Calculated properties

Q: What does HSE give for SnSb2Te4 in R-3m (-0.5% uniaxial strain along [1-100])?
A: The calculated VBM–CBM gap is 0.54 eV.

Task: estimate the HSE result for orthorhombic MgMn2O3 in Immm, orthorhombic (keeping the MgCu2O3 lattice).
Answer: largest normal-mode wavenumber at the simulation cell's Brillouin-zone center 650.3 cm-1 and largest local spin magnetic moment μ_spin 4.271 μ_B

Task: estimate the OFR2 result for Ta2NbSi in Ama2.
Answer: volume 16.4 Å3/atom

Task: estimate the GGA-PBEsol result for tetragonal NiCu2Zn in P4/mmm, tetragonal.
Answer: phonon-limited basal-plane resistivity at room temperature 3.093 μΩ-cm, c-axis electron-phonon resistivity at room temperature 7.149 μΩ-cm, electron-phonon coupling constant λ 0.109 and mean free path of electrons at room temperature 30.54 nm

Task: estimate the SCAN result for epsilon1-copper germanide (+3% biaxial strain parallel to (010)).
Answer: calculated VBM–CBM gap 0.00 eV

Q: What does WC give for Ti3N in Cmmm (remark: doubtful: it includes the strain energy of another functional's geometry)?
A: The formation energy per atom is -1.08 eV atom⁻¹.

Q: What does HSE give for orthorhombic Li2CdGeS2Te2 in Fmm2, orthorhombic?
A: The electron band mass is 0.30 mₑ.

Task: estimate the vdW-DF-cx result for orthorhombic V3PtB4 in Pmmm, orthorhombic.
Answer: density of electronic states g(E) within roughly 0.2 eV on either side of the Fermi level 0.822 states/eV per atom

Q: What does r²SCAN give for tetragonal Ba3Lu2O7 in I4/mmm, tetragonal?
A: The calculated VBM–CBM gap is 0.00 eV.

Q: What does GGA-PBEsol give for Y3O in R-3c?
A: The electron-phonon resistivity at 300 K is 63.3 μΩ-cm.

Q: What does DFT-LDA give for 1T-PdS2 in P-3m1 (on the lattice of PdSe2) (remark: without LO-TO splitting)?
A: The highest Γ-point phonon frequency is 292 cm-1.
In the lab, PdS2 (Pbca) shows a highest zone-centre phonon of 482 cm⁻¹ (film, 10 nm, polarized Raman).

Task: estimate the PET-MAD-S 1.6 (machine-learned potential) result for rhombohedral Ti3Mo3PdAl in R3, rhombohedral.
Answer: volume 15.5 Å3/atom

Task: estimate the GGA-PBEsol result for tetragonal Ca4PBiO in I4mm, tetragonal.
Answer: volume 23.7 Å3/atom

Task: estimate the DFT-LDA result for triclinic NaAgHgSiSeTe3 in P1, triclinic.
Answer: formation energy per atom -0.25 eV atom⁻¹

Task: estimate the PET-MAD-S 1.6 (machine-learned potential) result for tetragonal Fr2WOCl5 in I4mm, tetragonal (+3% biaxial strain parallel to (001)).
Answer: volume 30.6 Å3/atom

Task: estimate the r²SCAN result for tetragonal InHf4N4 in I4/m, tetragonal.
Answer: crystal density 11.47 g/cm3, mean NN distance 2.239 angstrom, a-axis length 7.609 angstrom, c 4.426 angstrom and avg. NN distance at the In site (4 neighbors) 2.909 angstrom

Q: What does DFT-LDA give for rhombohedral ordered LaP0.5As0.5 in R-3m, rhombohedral?
A: The volume is 27.0 Å3/atom.

Task: estimate the PET-OMAD-S (machine-learned potential) result for Ta4Nb2C3 in P3m1.
Answer: lowest zone-centre optic mode frequency (negative when imaginary) 41.20 cm-1

Task: estimate the HSE06+D3(BJ) result for orthorhombic scandium oxybromide in Imma, orthorhombic.
Answer: lowest zone-centre optic mode frequency (negative when imaginary) 45.49 cm-1

Task: estimate the HSE result for monoclinic magnesium metaphosphate in C2/m, monoclinic.
Answer: volume 11.4 Å3/atom

Task: estimate the r²SCAN result for Rb2TeBr3Cl3 in Cm.
Answer: mh* (harmonic average over directions) 1.503 mₑ, largest normal-mode wavenumber at the simulation cell's Brillouin-zone center 260.5 cm-1 and excess enthalpy over a mechanical mixture of I4/m Rb2TeBr6 and I4/m Rb2TeCl6 4.897 meV per atom

Q: What does BEEF-vdW give for Si3GeTe4I4 in P1?
A: The volume is 41.2 Å3/atom.

Task: estimate the HSE result for hexagonal Ca2HgCuP2 in P-6m2, hexagonal.
Answer: B0 60 GPa

Task: estimate the HSE result for Mg3SSeTe in Cm.
Answer: volume 27.2 Å3/atom